DFT results

## monoclinic MgPb3I8 in No. 10, atomically thin sheet, 1 layer
PBE+D3(BJ) results
ionization potential: 6.19 eV

## rock-salt ScN in Fm-3m, (001) surface, 9.0 Å film
PBEsol results
remark: doubtful: the gap is so narrow that the bands may be crossed or inverted
calculated band gap: 0.04 eV
lab value: bulk ScN (Fm-3m): band gap = 0.9 eV

## InSb2Se4Br in C2/m, sheet, 2 layers
PBE+D3(BJ) results
cleavage energy: 0.49 J/m²

## rock-salt TaC in No. 225, (001) surface, 17.9 Å film
PBE results
surface energy: 1.49 J/m²
lab value: TaC (phase not stated): mean surface energy = 1.29 J/m² (1373 K)

## alpha-GeSe in No. 62, atomically thin sheet, 2 layers
r²SCAN results
electron affinity: 3.48 eV
lab value: GeSe (Pnma): electron affinity = 4.27 eV (ionisation energy less the band gap)

## rhombohedral ordered Mg0.5Zn0.5SnO3 in No. 146, neutral tin vacancy (V_Sn) (site 2 of 2), 40-atom cell
LDA results
calculated widest gap near the Fermi level: 1.375 eV
calculated gap between filled and empty levels: 0.000 eV

## rock-salt MgSe in No. 225
LDA results
hole mass (harmonic mean over directions): 0.341 m_e
shear modulus (Hill average): 47.42 GPa
Young's modulus (Hill average): 115.9 GPa
elastic constant C11: 136.3 GPa
elastic constant C12: 36.13 GPa
elastic constant C44: 45.74 GPa

## tetragonal Fe in No. 139, substitutional platinum (Pt_Fe), 1 in 32
MACE-MPA-0 (machine-learned potential) results
remark: doubtful
substitution energy: -0.27 eV

## tetragonal AgCuSn in No. 139, zinc atom occupying a tin lattice site (Zn_Sn), 25% Zn
r²SCAN results
remark: doubtful
lattice constant c: 12.52 Å

## rhombohedral AlBAs2 in No. 160, (11-20) surface, 7.4 Å film
revPBE+D3(BJ) results
remark: doubtful: it includes the strain energy of another functional's geometry
surface energy: 0.96 J/m²

## rhombohedral ScSbSeTe2 in No. 160
LDA results
remark: doubtful
density of states within about 0.2 eV of the Fermi level: 0.025 states/eV per atom

## HfNbCN in R3m, Bi substituting for Nb, 1 in 7
PBEsol results
density of states within about 0.4 eV of the Fermi level: 0.295 states/eV per atom

## rhombohedral ordered AlAs0.5Sb0.5 in No. 160
PBEsol results
mean electron effective mass: 0.08 electron masses

## rhombohedral ordered Mg0.8Zn0.2O in No. 166, neutral oxygen vacancy (V_O) (site 3 of 3), 40-atom cell
PBEsol0 results
remark: doubtful
calculated widest gap near the Fermi level: 2.738 eV

## rhombohedral ScGa3O6 in No. 146
MACE-MPA-0 (machine-learned potential) results
bulk modulus: 141 GPa

## trigonal NbWS3Te in No. 156, neutral copper interstitial (Cu_i), 24-atom cell
LDA results
remark: doubtful
density of states within about 0.4 eV of the Fermi level: 0.478 states/eV per atom

## B2 AgSc
PBEsol results
volume: 19.4 Å³ per atom
lab value: volume = 19.86 Å³/atom (diffraction)

## TiPdSi2 in Pmc21, (110) surface, 8.8 Å film
PBEsol results
density of states within about 0.2 eV of the Fermi level: 0.558 states/eV per atom

## cubic SrPt2 in No. 227, neutral hydrogen interstitial (H_i), 24-atom cell, Pt-rich
PW91 results
remark: doubtful: it includes the strain energy of another functional's geometry
formation energy: 0.36 eV

## D03 Fe3Ga, (110) surface, 8.0 Å film
PBEsol results
surface energy: 2.22 J/m²

## monoclinic ordered Ge0.5Sn2Si0.5N4 in No. 6
PBEsol results
mean electron effective mass: 0.17 electron masses

## orthorhombic VPtNi in No. 44
PBE results
formation energy: -0.44 eV per atom

## tetragonal HfSiO4 in No. 141, niobium atom occupying a hafnium lattice site (Nb_Hf), 1 in 6
BLYP results
net spin moment of the cell: 1 μB
largest spin moment on one atom: 0.747 μB

## Ge3Si in P63mc, (10-10) surface, 13.6 Å film, hydrogen-capped
WC results
electron affinity: 3.58 eV